DFT results

TASK gives orthorhombic Cs$_{2}$SICl$_{3}$Br$_{2}$ (Fmm2, no. 42) a calculated lowest direct bandgap of 2.230 eV.

hybrid DFT (HSE06) predicts that monoclinic GaAlSc$_{6}$Si$_{4}$ (C2/m, no. 12) ((001) biaxial strain, ε = -0.8%) has a DOS near E$_{F}$ (about ±0.4 eV) of 0.399 states/eV per atom, a strain energy E$_{s}$ of 1.962 meV/atom and a ⟨σ$_{∥}$⟩ (tension positive) of -2.161 GPa.

SCAN predicts that tetragonal PdNbHf (P4/nmm, no. 129) has a volume per atom of 18 Å^3/atom.

WC predicts that Na2CdSTe (P3m1) has a reciprocal of the direction-averaged inverse hole effective mass of 0.301 m₀.

DFT (r2SCAN) predicts that rhombohedral Bi$_{2}$Au$_{3}$La$_{3}$SbH$_{3}$ (R3, no. 146) has a lowest zone-center optical phonon frequency (negative if imaginary) of 40.15 cm^-1.

DFT (r2SCAN) gives hexagonal BaHSCl (P6$_{3}$mc, no. 186) a lowest zone-center optical phonon frequency (negative if imaginary) of 44.76 cm^-1, an average high-frequency dielectric constant of 3.106, a polarization-averaged long-wavelength refractive index of 1.762 and an optical birefringence (extraordinary minus ordinary) of -0.071.

DFT-PBEsol predicts that hexagonal WMo$_{3}$N$_{4}$ (P$\bar{6}$m2, no. 187) has a DOS near E$_{F}$ (about ±0.4 eV) of 0.526 states/eV per atom.

DFT (LDA) gives monoclinic MoMgO$_{4}$ (C2/c, no. 15) a formation energy from the elements of -2.4 eV per atom. In the lab, MoMgO4 (C2/m) shows a formation enthalpy of -329.9 kcal/mol (298 K).

DFT (LDA) gives alpha-BeO an average high-frequency dielectric constant of 3.116, a polarization-averaged long-wavelength refractive index of 1.765 and an optical birefringence (extraordinary minus ordinary) of 0.018. When it is measured, the electronic permittivity is 2.95 (square of refractive index), the refractive index is 1.718 (powder, fired at 1700 C) and the size of the birefringence is 0.014 (single crystal).

PBEsol+D3(BJ)-ATM gives hexagonal CdCaPH (P6$_{3}$mc, no. 186) a formation energy from the elements of -0.6 eV per atom.

DFT (r2SCAN) predicts that MgTiPd2 (Fm-3m) (on the lattice of MgHfPd2) has a DOS near E$_{F}$ (about ±0.2 eV) of 0.829 states/eV per atom, a ⟨v$_{F}$⟩ of 4.002 10⁵ m/s, a polarization-averaged intraband plasma energy of 4.823 eV and a direction-averaged resistivity scaling figure of merit (ρ$_{0λ}$) of 9.241 10⁻¹⁶ Ω m².

PET-OMat-S (machine-learned potential) gives MgBi2O6 (P42/mnm) (+0.5% biaxial strain in the (001) plane) a strain energy E$_{s}$ of 0.385 meV/atom and a ⟨σ$_{∥}$⟩ (tension positive) of 0.908 GPa.

vdW-DF3-opt1 predicts that HfZrTiN3 (P-6m2) has a DOS near E$_{F}$ (about ±0.4 eV) of 0.294 states/eV per atom.

r2SCANh+SOC predicts that tetragonal AlInSrTe$_{4}$ (P4/nbm, no. 125) (remark: doubtful: the step to a band edge, which was taken from another method's bands, may not hold here) has a calculated bandgap energy of 1.4 eV.

DFT (LDA) predicts that triclinic MgRbAsBrCl$_{5}$ (P1, no. 1) has an enthalpy of mixing ΔH$_{mix}$ from the P312 end members RbMgAsCl$_{6}$ and RbMgAsBr$_{6}$ of -1.915 meV/atom.

DFT (r2SCAN) predicts that tetragonal MoGeSi (P4/mmm, no. 123) (remark: doubtful) has a resistivity ρ at 300 K of 22 micro-ohm cm.

DFT (r2SCAN) gives Fr6H2BrCl3 (Cm) (-3% biaxial strain in the (100) plane) a strain energy E$_{s}$ of 3.442 meV/atom and a ⟨σ$_{∥}$⟩ (tension positive) of -0.428 GPa.

optB86b-vdW gives tetragonal NiCoLaAs$_{2}$ (I$\bar{4}$m2, no. 119) a volume per atom of 17 Å^3/atom.

DFT (r2SCAN) predicts that orthorhombic PbGeSiN$_{4}$ (Imma, no. 74) has a formation energy from the elements of 0.3 eV per atom.

hybrid DFT (HSE06) predicts that CaCuP (P63/mmc) has a volume per atom of 19 Å^3/atom.

GW (G0W0@r2SCAN) gives orthorhombic Au$_{2}$CsPSe$_{4}$ (I222, no. 23) (under 1.5 GPa pressure) a calculated bandgap energy of 2.4 eV.

optB88-vdW predicts that Tl2VF6 (Fm-3m) (+1.6% uniaxial strain along [111]) (remark: doubtful: the average over energy may be far from the value at the Fermi level itself, and can even change the other way) has a DOS near E$_{F}$ (about ±0.2 eV) of 0.874 states/eV per atom.

PET-OMat-S (machine-learned potential) gives hexagonal SnCu$_{2}$Sb (P$\bar{6}$m2, no. 187) a max. Γ phonon freq. (computed cell) of 217.0 cm^-1.

r2SCAN+D3(BJ) predicts that monoclinic InTe (Cm, no. 8) has a max. Γ phonon freq. (computed cell) of 205.7 cm^-1.

SevenNet-l3i5 (machine-learned potential) predicts that hexagonal InTi$_{6}$Sb$_{2}$ (P$\bar{6}$2m, no. 189) (remark: doubtful: it relaxed to a cell whose proportions differ from the given one's by over 8%) has an elastic constant C$_{44}$ of 49.99 GPa, a Voigt-Reuss-Hill Poisson ratio ν$_{VRH}$ of 0.420, an aggregate compressional wave velocity V$_{P}$ of 4.704 km/s, an isotropic aggregate V$_{S}$ of 1.747 km/s and a θ$_{D}$^el of 221.8 K.

SevenNet-0 (machine-learned potential) gives cubic Y$_{3}$MgC (Pm$\bar{3}$m, no. 221) (uniaxial [110] strain of +3%, laterally clamped) (remark: without LO-TO splitting) a highest Γ-point phonon frequency of 326 cm^-1.

rVV10 predicts that 4Hb-TaS$_{2}$ has a volume per atom of 20 Å^3/atom. As measured, TaS2 (Fmm2) has a volume of 35.06 Å³/atom (diffraction).

DFT-PBEsol predicts that Nb4VW3Al4 (P2/m) has an incompressibility of 195 GPa.

DFT-PBEsol predicts that tetragonal AuSrSF (P4/nmm, no. 129) has a conduction-band effective mass of 0.23 m₀.

r2SCAN+SOC gives BaAg2Si2 (I4/mmm) (+1% biaxial strain in the (110) plane) a volume per atom of 22 Å^3/atom.

PET-MAD-S 1.6 (machine-learned potential) predicts that hexagonal ZnMg$_{3}$O$_{4}$ (P$\bar{6}$m2, no. 187) has an average lattice thermal conductivity at room temperature of 31.73 W/mK, a lattice contribution to the thermal conductivity normal to the c axis at room temperature of 27.53 W/mK, a c-axis phonon thermal conductivity κ$_{ph}$ at room temperature of 40.12 W/mK and an orientation-averaged phonon thermal conductivity at room temperature for isotopically pure material of 33.27 W/mK.

DFT (LDA) gives hexagonal Ag$_{2}$Hf (P6/mmm, no. 191) a formation energy from the elements of -0.1 eV per atom.